{"formula": "Hf2ZrTiO8", "sg": "P-42m", "case": "+1.5% biaxial strain in the (001) plane", "xc": "PBEsol", "atomic volume [Å3/atom]": 11}
{"formula": "Ga8PAs7", "sg": "Pm", "xc": "MS2", "hole effective mass (harmonic mean over directions) [m_0]": 0.110}
{"formula": "MgFeO2", "sg": "P4/mmm", "xc": "PET-OMat-S (machine-learned potential)", "lowest optical-branch frequency at the BZ center (negative for an imaginary mode) [cm^-1]": -247.2}
{"formula": "MgZnCr2O6", "sg": "R3", "xc": "PBE+U", "atomic volume [Å3/atom]": 10}
{"formula": "Ti2N2O", "sg": "Imm2", "case": "on the lattice of Ge2N2O", "xc": "PBEsol", "remark": "without LO-TO splitting", "highest Γ-point phonon frequency [cm^-1]": 870}
{"formula": "SeS2 (selenium disulfide)", "sg": "C2", "case": "+2% biaxial strain in the (010) plane, other dimensions held", "xc": "GW (G₀W₀@PBE)", "theoretical band gap Eg [eV]": 2.0}
{"formula": "hexagonal LaBr3", "sg": "P63/m", "xc": "PET-OMat-S (machine-learned potential)", "atomic volume [Å3/atom]": 32, "expt.": "volume = 30.98 Å³/atom (diffraction)"}
{"formula": "rock-salt TiN", "sg": "Fm-3m", "xc": "WC", "mean density of states in a window of roughly ±0.2 eV centred on EF [states/eV per atom]": 0.403, "average vF [10⁵ m/s]": 7.319}
{"formula": "Mo4MnFeB4", "sg": "P4/m", "xc": "PBE", "magnetic moment per atom [μB per atom]": 0.4}
{"formula": "HfTiO4 (hafnium titanate)", "sg": "C2/m", "case": "-1.5% uniaxial strain along [010]", "xc": "PET-OMAD-S (machine-learned potential)", "atomic volume [Å3/atom]": 13}
{"formula": "Cd2SSe", "sg": "P3m1", "case": "+0.75% biaxial strain in the (11-20) plane", "xc": "PBEsol", "electron effective mass m* [m_0]": 0.08}
{"formula": "HfNi2Si2", "sg": "I4/mmm", "case": "+2% uniaxial strain along [001], other dimensions held", "xc": "PBEsol", "nearest-neighbor distance averaged over all atoms [angstrom]": 2.381, "min. Ni–1NN distance [angstrom]": 2.259, "distance from nickel to the furthest atom in its first coordination sphere [angstrom]": 2.259}